First-principles data

## zirconium titanate in P-4m2, at 6 GPa
GW (G₀W₀@LDA) results
calculated smallest direct gap: 3.962 eV
experiment: ZrTiO4 (alloy, Pbcn) at ambient pressure: band gap = 3.65 eV (diffuse reflectance at room temperature)

## SnSiO4 in Pc, +1% uniaxial strain along [010]
DFT-r2SCAN results
calculated smallest direct gap: 3.939 eV

## Sr2HfPbO6 in Fm-3m, at 3 GPa
PBE0@PBE results
calculated smallest direct gap: 5.246 eV

## Cs2Pb2Cl3Br3 in Cm, -1.6% biaxial strain in the (100) plane
HSE06@PBE results
calculated smallest direct gap: 1.890 eV
experiment: unstrained CsPbBr1.5Cl1.5 (alloy, Pnma): band gap = 2.6 eV (diffuse reflectance)